Calculations on LiZrRhGe [No. 216] with DFT (PBEsol) yield a softest optical mode frequency at q = 0 (negative if unstable) of 178.7 1/cm, an average electronic part of the relative permittivity of 17.80, an isotropic average of the lattice thermal conductivity tensor at room temperature of 16.49 W/mK, a κl,avg (300 K, no isotope scattering) of 17.98 W/mK, a zero-frequency electronic refractive index (directional average) of 4.218 and a birefringence n∥ − n⊥ relative to the optic axis of 0.000.
Calculations on NaInO2 [No. 122] with PET-OMat-S (machine-learned potential) (remark: doubtful: it relaxed to a cell whose proportions differ from the given one's by over 8%) yield a softest optical mode frequency at q = 0 (negative if unstable) of 137.3 1/cm.
With DFT (PBEsol), we obtain for PbSi5 [No. 12] (-1.2% biaxial strain in the (001) plane) a softest optical mode frequency at q = 0 (negative if unstable) of 33.51 1/cm.
With r2SCAN meta-GGA, we obtain for Cu3N [Pm-3m] (+1.6% biaxial strain in the (110) plane) a softest optical mode frequency at q = 0 (negative if unstable) of 88.41 1/cm.
With r2SCAN meta-GGA, we obtain for AsNO [No. 9] a softest optical mode frequency at q = 0 (negative if unstable) of 185.2 1/cm.
With r2SCAN meta-GGA, we obtain for BeO [P42/mnm] (at 2.5 GPa) a softest optical mode frequency at q = 0 (negative if unstable) of 183.5 1/cm, an isotropic average of the lattice thermal conductivity tensor at room temperature of 207.8 W/mK, a lattice thermal conductivity κ⊥ (normal to c) at room temperature of 162.5 W/mK, a c-axis component of the lattice thermal conductivity tensor at room temperature of 298.4 W/mK and a κl,avg (300 K, no isotope scattering) of 209.8 W/mK. Experimentally, BeO (P63mc) at ambient pressure has a thermal conductivity of 2.5 W/(cm K) (approximate) and a thermal conductivity of 272 W/(m K) (300 K, 99.5% BeO). Experimentally, BeO (bromellite, P63mc) at ambient pressure has a thermal conductivity of 370 W/(m K) (in the basal plane).
With DFT (PBEsol), we obtain for La4Se3SCl4 [No. 6] (+2.4% biaxial strain in the (001) plane) a softest optical mode frequency at q = 0 (negative if unstable) of 51.95 1/cm.
Calculations on alpha-PbO2-type GeO2 [No. 60] (-1.5% biaxial strain in the (001) plane) with r2SCAN meta-GGA yield a softest optical mode frequency at q = 0 (negative if unstable) of 205.9 1/cm, an average electronic part of the relative permittivity of 4.045 and a zero-frequency electronic refractive index (directional average) of 2.011. Experimentally, unstrained GeO2 (P42/mnm) has an electronic permittivity of 4.1 (in the basal plane). Experimentally, unstrained GeO2 (amorphous) has a refractive index of 1.603 (at 656 nm).
With r2SCAN meta-GGA, we obtain for MgPb2SnSe4 [C2/m] a softest optical mode frequency at q = 0 (negative if unstable) of 45.91 1/cm.
Calculations on MgCd3STe3 [No. 156] with DFT (PBEsol) yield a softest optical mode frequency at q = 0 (negative if unstable) of 23.19 1/cm.
With HSE06+D3, we obtain for alpha-WCl6 (at 2 GPa) a softest optical mode frequency at q = 0 (negative if unstable) of 81.74 1/cm.
With MACE-MPA-0 (machine-learned potential), we obtain for SrCdCu4O6 [No. 25] a softest optical mode frequency at q = 0 (negative if unstable) of 48.40 1/cm.
With PET-OMat-S (machine-learned potential), we obtain for VFe4AlGe2 [No. 166] (on the lattice of VFe4AlSi2) a softest optical mode frequency at q = 0 (negative if unstable) of 170.8 1/cm.
Calculations on Hf3InN [Pmmm] with DFT (PBEsol) yield a softest optical mode frequency at q = 0 (negative if unstable) of 90.34 1/cm.
With r2SCAN meta-GGA, we obtain for CaLaPdZn2 [No. 44] a softest optical mode frequency at q = 0 (negative if unstable) of 72.57 1/cm.
With DFT (PBEsol), we obtain for InGa3As3N [No. 6] (+2.4% uniaxial strain along [001]) a softest optical mode frequency at q = 0 (negative if unstable) of 50.13 1/cm.
Calculations on ZnTa2O6 [No. 12] with r2SCAN meta-GGA yield a softest optical mode frequency at q = 0 (negative if unstable) of -113.7 1/cm, an average electronic part of the relative permittivity of 4.247 and a zero-frequency electronic refractive index (directional average) of 2.061.
With DFT (PBEsol), we obtain for wurtzite-derived Zn3MoN4 a softest optical mode frequency at q = 0 (negative if unstable) of 104.2 1/cm, an average electronic part of the relative permittivity of 7.808 and a zero-frequency electronic refractive index (directional average) of 2.794.
With DFT (PBEsol), we obtain for HgBr3 [No. 5] a softest optical mode frequency at q = 0 (negative if unstable) of 13.83 1/cm, an average electronic part of the relative permittivity of 4.433 and a zero-frequency electronic refractive index (directional average) of 2.106.
Calculations on In3Al3P5N [P3m1] with r2SCAN meta-GGA yield a softest optical mode frequency at q = 0 (negative if unstable) of 41.15 1/cm.
Calculations on Cu2Al2SeS3 [No. 5] (+2% uniaxial strain along [010], other dimensions held) with r2SCAN meta-GGA yield a softest optical mode frequency at q = 0 (negative if unstable) of 75.97 1/cm.
With DFT (PBEsol), we obtain for CdSb2 [I4122] (+1.5% biaxial strain in the (110) plane) a softest optical mode frequency at q = 0 (negative if unstable) of 34.10 1/cm.
With r2SCAN meta-GGA, we obtain for CaIn2O4 [No. 227] a softest optical mode frequency at q = 0 (negative if unstable) of 94.32 1/cm.
With r2SCAN meta-GGA, we obtain for LiRuF6 [P312] (+3% biaxial strain in the (11-20) plane) a softest optical mode frequency at q = 0 (negative if unstable) of 114.8 1/cm.
With PET-OMAD-S (machine-learned potential), we obtain for Zn3PdAg [C2/c] (at 7.5 GPa) a softest optical mode frequency at q = 0 (negative if unstable) of 58.50 1/cm.
Calculations on YPd2Al3 [P6/mmm] (+1.5% biaxial strain in the (10-10) plane) with r2SCAN meta-GGA yield a softest optical mode frequency at q = 0 (negative if unstable) of 119.9 1/cm.
With r2SCAN meta-GGA, we obtain for RuPt [No. 123] (+3.6% shear strain between [100] and [001]) a softest optical mode frequency at q = 0 (negative if unstable) of 146.1 1/cm.
With PET-OMat-S (machine-learned potential), we obtain for cubic BaSi2 (+2.4% biaxial strain in the (001) plane, other dimensions held) a softest optical mode frequency at q = 0 (negative if unstable) of 49.15 1/cm.
With r2SCAN meta-GGA, we obtain for orthorhombic BeSiN2 [Pna21] (at 10 GPa) a softest optical mode frequency at q = 0 (negative if unstable) of 304.4 1/cm, an average electronic part of the relative permittivity of 4.246 and a zero-frequency electronic refractive index (directional average) of 2.061.
With r2SCAN meta-GGA, we obtain for VZrTa2Ge2 [I4mm] a softest optical mode frequency at q = 0 (negative if unstable) of 99.16 1/cm.
Calculations on Ta3WCo2 [Fmm2] (-0.75% biaxial strain in the (001) plane) with HSE06 hybrid DFT yield a softest optical mode frequency at q = 0 (negative if unstable) of 81.83 1/cm.
Calculations on Pb4MgSe2Te3 [No. 160] with DFT (PBEsol) yield a softest optical mode frequency at q = 0 (negative if unstable) of 32.93 1/cm.